At the PBEsol level, Sc6IrCo5 (Cmmm) (+3% uniaxial strain along [001]) shows an a-axis lattice constant of 4.340 Å, a b of 13.00 Å, a unit-cell parameter c of 6.371 Å, a theoretical density of 6.989 g/cm3, an average nearest-neighbor distance of 2.671 Å and a shortest Sc–neighbor distance in the first coordination shell of 2.665 Å.

At the PBEsol level, ZnLuAlSe4 (I-4) (at 1 GPa) shows an a-axis lattice constant of 6.436 Å, a unit-cell parameter c of 7.773 Å, a theoretical density of 6.016 g/cm3, an average nearest-neighbor distance of 2.447 Å, a shortest Se–neighbor distance in the first coordination shell of 2.387 Å and a longest center-to-vertex distance in the Se coordination polyhedron of 2.781 Å.

According to PBEsol, ZrNbMn4 (F-43m) (spins parallel) has an a-axis lattice constant of 6.835 Å, a theoretical density of 8.400 g/cm3 and an average nearest-neighbor distance of 2.553 Å.

At the r2SCAN level, L12 FePt3 (Pm-3m) (-0.8% uniaxial strain along [111]) (remark: not the ground state) shows an a-axis lattice constant of 3.887 Å, a theoretical density of 18.13 g/cm3, an average nearest-neighbor distance of 2.739 Å, a shortest Pt–neighbor distance in the first coordination shell of 2.739 Å, a longest center-to-vertex distance in the Pt coordination polyhedron of 2.758 Å and a mean strain normal to the load axis of 0.248 %. Experiment gives unstrained FePt3 (Pm-3m) a = 3.87 Å. Experiment gives unstrained FePt3 (isoferroplatinum, Pm-3m) a density of 18.42 g/cm³ (calculated from X-ray cell).

At the r2SCAN level, BaAg2IrF8 (P2/m) shows an a-axis lattice constant of 4.410 Å, a b of 7.690 Å, a unit-cell parameter c of 5.487 Å, a theoretical density of 6.279 g/cm3, an average nearest-neighbor distance of 2.156 Å and a β angle of the conventional unit cell of 97.70 °.

At the r2SCAN level, La5Nb2O12 (C2/m) (+2.25% uniaxial strain along [100]) shows an a-axis lattice constant of 13.27 Å, a b of 6.060 Å, a unit-cell parameter c of 7.791 Å, a theoretical density of 5.976 g/cm3, an average nearest-neighbor distance of 2.207 Å and a shortest La–neighbor distance in the first coordination shell of 2.416 Å.

At the r²SCAN+D3(BJ) level, 1T-TaS2 (P-3m1) (+2% uniaxial strain along [11-20]) shows an a-axis lattice constant of 3.369 Å, a unit-cell parameter c of 5.895 Å, a theoretical density of 6.939 g/cm3, an average nearest-neighbor distance of 2.463 Å, a shortest Ta–neighbor distance in the first coordination shell of 2.463 Å and a longest center-to-vertex distance in the Ta coordination polyhedron of 2.473 Å. In experiments on unstrained TaS2 (1T, P-3m1), a = 3.35, c = 5.9 Å. In experiments on unstrained TaS2 (1s, P-3m1), the density is 7.1 g/cm³ (pycnometry).

At the HSE06+D3 level, C3Cl3N3 (C2/c) shows an a-axis lattice constant of 13.00 Å, a b of 7.476 Å, a unit-cell parameter c of 7.765 Å, a theoretical density of 1.871 g/cm3, an average nearest-neighbor distance of 1.448 Å and a β angle of the conventional unit cell of 119.9 °.